Compound; Space group; Case; expt.; Method; Remark; Result
tetragonal TlSe; -; -; volume 28.02 Å³/atom (diffraction); PET-OMat-S (machine-learned potential); -; volume 30.4 Å3/atom
IrRuSi2; #123; indium atom occupying an iridium lattice site (In_{Ir}), 1-in-8 replacement; -; r2SCAN; doubtful: the cell's symmetry or starting geometry may have kept it from a lower structure; substitution energy 3.96 eV
WVSe2Te2; P-6m2; I substituting for Te, 1 in 8; -; PBE; doubtful: it includes the strain energy of another functional's geometry; substitution energy -0.03 eV
SnSiO4; #113; -; -; SevenNet-0 (machine-learned potential); -; formation energy -2.05 eV atom⁻¹
Cu3Ni2; #12; (001) face, 4.0 Å slab; -; PBE; -; total magnetic moment per atom 0.17 μB per atom
AlInCdO4; #160; -; -; PBEsol; -; calculated smallest direct gap 0.974 eV
antimonselite (Sb2Se3); -; nanosheet, 2-layer stack; -; rVV10; -; "mean nearest-neighbor separation 2.705 Å; thickness between the outermost atoms 11.59 Å; average layer spacing d_avg 6.209 Å"
ZnPtCa2; #38; (010) face, 4.2 Å slab; -; PBE; -; γ_surf 0.61 J m-2